- BaAg8 [P4/mbm]: DFT-r2SCAN volume per atom 22.4 Å3/atom
- Ga1 Mg6 Na1 S8 [No. 225]: r2SCANh volume per atom 17.7 Å3/atom
- Ba1 N4 [No. 62]: DFT-r2SCAN volume per atom 16.4 Å3/atom
- Be2 O7 Si1 Y2 [No. 113]: DFT-r2SCAN volume per atom 10.5 Å3/atom; vs measured: volume 10.50 Å³/atom (diffraction)
- Ca1 Ge1 N2 [No. 166]: r2SCAN+rVV10 volume per atom 11.1 Å3/atom
- C3 Mo2 Sc2 [No. 12]: DFT-r2SCAN volume per atom 13.0 Å3/atom
- Sc3HfN4 [Pm-3m]: DFT-r2SCAN volume per atom 11.4 Å3/atom
- H12 Li3 Mg1 Pd2 [No. 115]: DFT-r2SCAN volume per atom 8.0 Å3/atom
- Mg1 Pb2 S3 [No. 123]: r2SCAN+rVV10 volume per atom 23.9 Å3/atom
- Ge1 O5 Sm2 [No. 15]: DFT-r2SCAN volume per atom 14.8 Å3/atom
- NaAlI₄ (sodium tetraiodoaluminate) [No. 52]: DFT-r2SCAN volume per atom 42.9 Å3/atom; vs measured: NaAlI4 (Pnma): volume 41.29 Å³/atom (diffraction)
- Bi1 Te3 Y1 [No. 166]: r2SCAN+rVV10 volume per atom 35.0 Å3/atom